First-principles data

Within r2SCAN, MgAs2O4 (P42/mbc) (remark: without LO-TO splitting) is found to have an ω_max(Γ) of 853 cm^-1.
Within r2SCAN, Ba2La(CO3)3F (P21/m) (remark: without LO-TO splitting) is found to have an ω_max(Γ) of 1507 cm^-1.
Within r2SCAN, calcium zinc oxysulfide (P63mc) (remark: without LO-TO splitting) is found to have an ω_max(Γ) of 620 cm^-1.
Within r2SCAN, BiZrSi2O8 (I-4m2) (remark: has imaginary modes; without LO-TO splitting) is found to have an ω_max(Γ) of 995 cm^-1.
Within r2SCAN, RuGe4P4 (P1) (remark: without LO-TO splitting) is found to have an ω_max(Γ) of 419 cm^-1.
Within r2SCAN, cementite-type Cr3C (remark: without LO-TO splitting) is found to have an ω_max(Γ) of 672 cm^-1.
Within r2SCAN, CsK2Ho(PO4)2 (P-3m1) (remark: without LO-TO splitting) is found to have an ω_max(Γ) of 1159 cm^-1.
Within r2SCAN, Cs2Th(NO3)6 (P21/c) (remark: without LO-TO splitting) is found to have an ω_max(Γ) of 1590 cm^-1.
Within r2SCAN+rVV10, C12H10CdN2O4 (I4122) (remark: without LO-TO splitting) is found to have an ω_max(Γ) of 3180 cm^-1.
hexagonal BaFeO3 was studied in r2SCAN+U (remark: has imaginary modes; without LO-TO splitting), where its ω_max(Γ) equals 601 cm^-1.
LiMg(NH3)2(BH4)3 (P63/m) was studied in r2SCAN (remark: without LO-TO splitting), where its ω_max(Γ) equals 3514 cm^-1.
Within r2SCAN, tantalum pentoxide (Cm) (remark: without LO-TO splitting) is found to have an ω_max(Γ) of 951 cm^-1.
Ag2SnTeS2 (Cmc21) was studied in r2SCAN+rVV10 (remark: without LO-TO splitting), where its ω_max(Γ) equals 355 cm^-1.
Within r2SCAN, Bi12RuO20 (I23) (remark: has imaginary modes; without LO-TO splitting) is found to have an ω_max(Γ) of 648 cm^-1.
Within r2SCAN+rVV10, tin diselenide (I-42d) (remark: without LO-TO splitting) is found to have an ω_max(Γ) of 244 cm^-1.
RbGaH2AsO4F3 (C2/c) was studied in r2SCAN (remark: without LO-TO splitting), where its ω_max(Γ) equals 3225 cm^-1.
Within r2SCAN, SrZnAsO (P-3m1) (remark: without LO-TO splitting) is found to have an ω_max(Γ) of 427 cm^-1.
Within r2SCAN, La3SnO6 (R-3) (remark: has imaginary modes; without LO-TO splitting) is found to have an ω_max(Γ) of 568 cm^-1.
Mg2TiO4 (Pbam) was studied in r2SCAN (remark: without LO-TO splitting), where its ω_max(Γ) equals 731 cm^-1. In experiments on Mg2TiO4 (alloy, Fd-3m), the highest zone-centre phonon is 728 cm⁻¹ (Raman spectroscopy).
Within r2SCAN, Ag2Cr2SnS6 (C2/m) (remark: without LO-TO splitting) is found to have an ω_max(Γ) of 398 cm^-1.
Within r2SCAN, InCr5S8 (P1) (remark: has imaginary modes; without LO-TO splitting) is found to have an ω_max(Γ) of 387 cm^-1.
Na2C2O4N8·3H2O (C2) was studied in r2SCAN (remark: without LO-TO splitting), where its ω_max(Γ) equals 3701 cm^-1.
Within r2SCAN, CuO (I4/m) (remark: without LO-TO splitting) is found to have an ω_max(Γ) of 572 cm^-1. In the lab, CuO (monoclinic tenorite, C2/c) shows a highest zone-centre phonon of 633.5 cm⁻¹ (powder, in situ Raman).
Within r2SCAN, SrBiO2I (Cmcm) (remark: without LO-TO splitting) is found to have an ω_max(Γ) of 537 cm^-1.